DFT results

* TiCsICl₂ in P4/mmm, #123, -0.75% uniaxial strain along [100]: PET-OMat-S (machine-learned potential) atomic volume 32 Å3/atom
* ScInSe₂ in I4/mcm, #140: DFT (LDA) atomic volume 25 Å3/atom
* MgLi₂Si₂O₆ in R3̄, #148, at 9 GPa: DFT-PBE atomic volume 8 Å3/atom
* ordered Hf₀.₅Zr₀.₅C in P4/mmm, #123: DFT-PBE atomic volume 13 Å3/atom
* Al₄Cu₃LiO₈ in C2, #5: SevenNet-l3i5 (machine-learned potential) atomic volume 12 Å3/atom
* yttrium hexaboride in Pm3̄m, #221, +2.25% biaxial strain in the (111) plane: DFT-PBEsol atomic volume 10 Å3/atom
* TiMo in Cmmm, +0.5% biaxial strain in the (001) plane: PET-OMat-S (machine-learned potential) atomic volume 16 Å3/atom
* spinel cadmium chromium sulfide in Fd3̄m, #227, +0.5% biaxial strain in the (001) plane: DFT (r2SCAN) atomic volume 19 Å3/atom [measured: unstrained CdCr2S4 (Fd-3m): volume 19.05 Å³/atom (diffraction)]
* MoHfN₂ in P4/mmm, #123: PET-OMat-S (machine-learned potential) atomic volume 11 Å3/atom
* Ga₃N₂P in P6₃mc, #186: DFT-PBEsol atomic volume 14 Å3/atom
* MoK₃Br₆ in Fm3̄m, #225: DFT (r2SCAN) atomic volume 36 Å3/atom
* rock-salt SrSe in Fm-3m, at 4 GPa: DFT-PBE atomic volume 29 Å3/atom [measured: SrSe (Fm-3m) at ambient pressure: volume 30.23 Å³/atom (diffraction)]